Calculated properties

Compound, Symmetry, Case, Theory, Result, measured
hexagonal AuAgK2Te2(11-20) slab, P-6m2, 4.7 Å thick, DFT-PBEsol, ionization energy 3.97 eV, -
triclinic FeCs4O3, P-1, "neutral Cs vacancy (site 4 of 4), supercell size: 32 atoms", r2SCAN+rVV10, total spin moment ms of the cell 15 μB; maximum local spin moment 3.290 μB, -
orthorhombic dicalcium aluminate, Ima2, "Se substitutional on O (site 3 of 3), 1 of 20 replaced", DFT (LDA), theoretical largest energy gap near the Fermi level 3.485 eV; theoretical occupied-unoccupied gap 3.485 eV, -
post-perovskite magnesium metagermanate, -, "vanadium substitutional on Ge, 1 of 6 replaced", GW (G0W0 from r2SCAN), theoretical largest energy gap near the Fermi level 2.512 eV; theoretical occupied-unoccupied gap 2.512 eV, "undoped MgGeO3 (Pbca): optical gap 5.68 eV (polycrystal, 295 K, diffuse reflectance)"